According to HSE06, CaO2 (Cmcm) has a theoretical direct gap Eg,dir of 5.051 eV.

At the mBEEF level, Ca2CdO3 (P-3m1) shows a theoretical direct gap Eg,dir of 3.215 eV.

According to HSE06, monoclinic ordered Sc₀.₅Al₀.₅N (No. 12) has a theoretical direct gap Eg,dir of 2.839 eV.

According to HSE06+D3, CSe (Pnma) (at 1.5 GPa) has a theoretical direct gap Eg,dir of 3.348 eV.

At the DSH level, rhombohedral zinc tin nitride (No. 166) shows a theoretical direct gap Eg,dir of 1.948 eV.

At the r2SCAN0 level, rhombohedral Na₂SiSeO₆ (No. 146) shows a theoretical direct gap Eg,dir of 6.808 eV.

At the HSE06 level, orthorhombic Ra₃SrTe₄ (No. 65) shows a theoretical direct gap Eg,dir of 2.542 eV.

According to WC, MgB2C2 (Pnnm) (at 15 GPa) has a theoretical direct gap Eg,dir of 1.719 eV.

According to r2SCAN+rVV10+SOC, monoclinic Pb₂MgSnSe₄ (No. 10) (+1.5% strain applied along the [010] axis) has a theoretical direct gap Eg,dir of 0.265 eV.

According to r2SCAN+D3(BJ), α-quartz SiO2 (P3221) (+4.5% shear strain between [1-100] and [0001]) has a theoretical direct gap Eg,dir of 6.910 eV. Experiment gives unstrained SiO2 (P42/mnm) an optical gap of 8.75 eV (single crystal, 290 K, optical absorption threshold).

At the LDA level, LiTaRuSi (F-43m) shows a theoretical direct gap Eg,dir of 1.602 eV.

At the revM06 level, LiBa2AgBi2 (P-6m2) shows a theoretical direct gap Eg,dir of 1.673 eV.

At the HSE06 level, 9R-zinc sulphide shows a theoretical direct gap Eg,dir of 3.439 eV. Experimentally, ZnS (β, zincblende, F-43m) has a band gap of 3.84 eV.

According to HSE06, rhombohedral In₄AlP₄Sb (No. 160) (using the In₄AlAs₄Sb cell parameters) has a theoretical direct gap Eg,dir of 0.485 eV.

According to HSE06, cubic MgZnK₂F₆ (No. 225) (using the MgZnTl₂F₆ cell parameters) has a theoretical direct gap Eg,dir of 7.744 eV.

At the BLYP level, SrO3 (Aea2) shows a theoretical direct gap Eg,dir of 2.394 eV.